In5PAs4 (I-4m2), +3% biaxial strain in the (001) plane; PET-OMat-S+D3(BJ) (machine-learned potential); volume: 28.6 Å³/atom
PbFe₂Ca₂O₇ (Cmc2₁, #36); PBE+U; volume: 12.5 Å³/atom
Pb2HfTiO6 (P4mm), +0.75% biaxial strain in the (100) plane; MACE-MPA-0 (machine-learned potential); volume: 14.1 Å³/atom
ordered Zr₀.₂₅Ti₀.₇₅O₂ (Cmmm, #65), biaxial ε∥ = -1.6%, (010) plane; PET-OMat-S (machine-learned potential); volume: 11.0 Å³/atom
ordered Cd₀.₅Zn₀.₅Te (R3m, #160), +2% uniaxial deformation along [112̄0]; bond-order (force field); volume: 30.9 Å³/atom
PbSnSTe (P4/mmm); DFT-r2SCAN; volume: 30.2 Å³/atom
Ta₂LaCs₂O₈ (P4/mmm, #123), -1.6% uniaxial deformation along [100]; DFT-PBE; volume: 18.0 Å³/atom
ordered GaP₀.₂₅As₀.₇₅ (Amm2, #38); GFN1-xTB (tight binding); volume: 23.6 Å³/atom
AlMnSr₂O₆ (P4/mmm, #123); SevenNet-l3i5 (machine-learned potential); volume: 11.5 Å³/atom
NaCuSe (P4/nmm); DFT-PBE; volume: 19.4 Å³/atom; vs experiment: volume = 19.11 Å³/atom (diffraction)
FeCo (Cmmm, #65); EAM (force field); volume: 11.4 Å³/atom; vs experiment: FeCo (Pm-3m): volume = 11.66 Å³/atom (diffraction)
mercuric telluride (HgTe) (I4̄m2, #119); DFT (LDA); volume: 32.5 Å³/atom; vs experiment: HgTe (F-43m): volume = 33.50 Å³/atom (diffraction)
HgZn3Se2Te2 (P3m1), -1.5% biaxial strain in the (0001) plane; PBEsol+D3(BJ); volume: 26.2 Å³/atom
VCu₃Se₂S₂ (Cmm2, #35), biaxial ε∥ = +1.2%, (010) plane; DFT-PBE; volume: 21.6 Å³/atom
RuNbB (P6̄2m, #189), +1.5% uniaxial deformation along [112̄0]; DFT-PBE; volume: 12.4 Å³/atom
Si₅CGe₄ (R3m, #160), biaxial ε∥ = +1%, (0001) plane; DFT-PBE; volume: 20.0 Å³/atom
lead dibromide (PbBr₂) (P4₂/mnm, #136); MACE-MPA-0+D3(BJ) (machine-learned potential); volume: 38.2 Å³/atom; vs experiment: PbBr2 (Pnma): volume = 30.34 Å³/atom (diffraction)
hexagonal diamond (carbon); DFT-r2SCAN; volume: 5.7 Å³/atom; vs experiment: volume = 5.66 Å³/atom (diffraction)
V3Cr2C (P4132); DFT-PBE; volume: 11.6 Å³/atom
ordered PtGe₀.₅Si₀.₅ (Pmn2₁, #31), biaxial ε∥ = +0.5%, (010) plane; SevenNet-l3i5 (machine-learned potential); volume: 16.2 Å³/atom
GeSi₂ (C2/m, #12), biaxial ε∥ = -1.5%, (001) plane; GFN1-xTB (tight binding); volume: 22.4 Å³/atom
Pb₃Ba (R3̄m, #166), -1% uniaxial deformation along [0001]; DFT (LDA); volume: 31.2 Å³/atom
Cu₄CdMgSi₂Se₈ (Pm, #6); CHGNet 0.3.0 (machine-learned potential); volume: 22.9 Å³/atom
ordered Cd₀.₄Zn₀.₆S (R3m, #160); Stillinger-Weber (force field); volume: 21.7 Å³/atom